formula, space group, case, theory, calculated band gap [eV], experimental value
tetragonal Cs2TaSBr5, "I4mm, no. 107", -, HSE06, 2.97, -
triclinic C6H16O14, "P-1, no. 2", at 8 GPa, rVV10, 5.20, -
orthorhombic MgCdNi4Ga2, "Cmmm, no. 65", on the lattice of MgCdPt4Ga2, r2SCAN+rVV10, 0.00, -
cubic Ne, "Fm-3m, no. 225", -, HSE06+D3, 14.71, "Ne (Fm-3m): band gap 21.58 eV (at an unstated temperature, by optical transmission, on a film)"
monoclinic CuZn2AlTe4, "C2, no. 5", -, HSE06, 2.03, -
bcc Ar, -, at 2 GPa, HISS, 11.50, Ar (Fm-3m) at ambient pressure: band gap 14.2 eV (exciton series limit in absorption and reflection)
monoclinic AgZn2AlSe4, "Pm, no. 6", -, revM11, 5.75, -
cubic Ta2MoRe, "Fm-3m, no. 225", -, LDA, 0.00, -
tetragonal YBa2Ag3O6, "P4/mmm, no. 123", -, r²SCAN, 0.00, -
GeCl2F, I4/mmm, -, PBEsol, 0.77, -
tetragonal BeAg2SnSe4, "I-42m, no. 121", +1% biaxial strain in the (001) plane, HSE06, 0.70, -
tetragonal MnReIr8, "P4/m, no. 83", spins parallel, r²SCAN, 0.00, -
wurtzite ZnSe, P63mc, -, HSE06, 2.48, "band gap 2.8 eV (wurtzite, 300 K, direct)"
monoclinic Hf5TiRh8In2, "P2/m, no. 10", -2.4% biaxial strain in the (100) plane, HSE06, 0.00, -
rhombohedral AgAlS2, "R-3m, no. 166", -, HSE06, 2.68, "AgAlS2 (chalcopyrite, I-42d): band gap 3.13 eV"
cubic Sc2Rh6B, "Fm-3m, no. 225", -, WC, 0.00, -